Q: What does DFT (PBEsol) give for the (010) surface of Zn5S2Se2Te [Imm2] (4.0 Å film)?
A: The E_vac − E_CBM is 3.33 eV.

Task: estimate the DFT (PBE) result for a (11-20)-oriented surface of Zn3S2Se [P3m1, #156] (7.7 Å film) (remark: doubtful: it includes the strain energy of another functional's geometry).
Answer: specific surface energy 0.34 J/m²

Q: What does GFN1-xTB (tight binding) give for tin silicide (SnSi11) [P1, #1]?
A: The V/N is 22.6 Å³/atom.

Task: estimate the DFT (LDA) result for a neutral O monovacancy in Y2O3 (yttrium sesquioxide) [R-3c, #167] (30-atom cell, Y-rich).
Answer: E_f 0.70 eV

Task: estimate the PET-OMAD-S (machine-learned potential) result for a (001)-oriented surface of InCl (indium monochloride) [Cmcm, #63] (15.8 Å film).
Answer: specific surface energy 0.18 J/m²

Q: What does DFT (LDA) give for a 2D form of 2H-tungsten(IV) telluride [P6_3/mmc, #194] (1 layer)?
A: The theoretical band-gap energy is 1.09 eV.
In the lab, WTe2 (Pmn21) shows a band gap of 0.07 eV (nanostructure, 1 layer, micro-focus laser ARPES at 30-40 K).

Task: estimate the WC result for a (010)-oriented slab of LaBO3 (lanthanum orthoborate) (about 8 Å thick).
Answer: E_vac − E_VBM 6.16 eV

Task: estimate the WC result for a neutral Al antisite on the P site (site 1 of 3) in ordered AlP0.75As0.25 [Pm, #6] (32-atom cell, from the pure elements) (remark: doubtful: it includes the strain energy of another functional's geometry).
Answer: E_f 4.41 eV

Q: What does DFT (r2SCAN) give for a Ga dopant on a Ge site (site 3 of 3) in ordered Ge0.75Si0.25O2 [Pmmm, #47] (1 in 12)?
A: The substitution energy is 1.30 eV.

Q: What does PBE0 give for ordered Na1.5Li0.5SbNbO6 [R3, #146]?
A: The theoretical band-gap energy is 4.76 eV.

Q: What does DFT (LDA) give for a 2D form of GeSb2Se2Te2 [R3m, #160] (1 layer)?
A: The enthalpy of formation is -0.14 eV per atom.

Q: What does DFT (r2SCAN) give for a (110)-oriented surface of fluorite-type strontium difluoride (12.2 Å film)?
A: The mean NN distance is 2.460 Å, the distance between the top and bottom atomic planes of the slab is 10.23 Å and the minimum interatomic distance is 2.411 Å.